First-principles data

1. spinel magnesium orthogermanate, +1% isotropic strain within the (110) plane: GGA-PBEsol static dielectric constant 8.7
2. WS2 (space group P63/mmc), +0.8% biaxial strain in the (0001) plane: PBE+D3(BJ) static dielectric constant 11.7
3. lanthanum lutetium oxide (space group P3m1, trigonal): GGA-PBE static dielectric constant 23.6 [lab value: LaLuO3 (perovskite, Pnma): static permittivity 22 (single crystal)]
4. ordered Mg₀.₅Zn₀.₅O (space group P3m1, trigonal), +1.5% isotropic strain within the (0001) plane: GGA-PBE static dielectric constant 8.2
5. YBi2O4Cl (space group P4/mmm), +0.75% uniaxial strain along [001]: GGA-PBE static dielectric constant 30.2
6. HfSnS4 (space group P-3m1), +1.2% biaxial strain in the (0001) plane: PBE+D3(BJ) static dielectric constant 22.7
7. ferroelectric orthorhombic zirconia: LDA static dielectric constant 24.1 [lab value: ZrO2 (phase not stated): static permittivity 25 (gate dielectric)]
8. Al1 B1 N2 (space group P-4m2, tetragonal), -2% isotropic strain within the (100) plane: GGA-PBE static dielectric constant 10.2
9. Al1 In1 O3 (space group R32, rhombohedral), uniaxially strained by +0.75% along [0001]: GGA-PBEsol static dielectric constant 13.1
10. perovskite cesium cadmium fluoride, +3% isotropic strain within the (111) plane: GGA-PBE static dielectric constant 11.2
11. ordered Cd₀.₇₅Zn₀.₂₅S (space group P-43m, cubic), +0.5% isotropic strain within the (001) plane: GGA-PBEsol (remark: doubtful) static dielectric constant 9.8
12. wurtzite boron phosphide, -2% isotropic strain within the (0001) plane: GGA-PBE static dielectric constant 9.3 [lab value: unstrained BP (F-43m): static permittivity 11]
13. antifluorite potassium hexachloroplatinate (space group Fm-3m, cubic): GGA-PBEsol static dielectric constant 8.4
14. B6 N5 P1 (space group R3, rhombohedral), -1.2% isotropic strain within the (0001) plane: GGA-PBEsol static dielectric constant 7.7
15. Na6 O1 S5 (space group P31m, trigonal): GGA-PBEsol (remark: doubtful) static dielectric constant 8.7
16. cubic strontium fluoride (space group Fm-3m, cubic): GGA-PBE static dielectric constant 7.6 [lab value: static permittivity 6.5 (fluorite, 298 K)]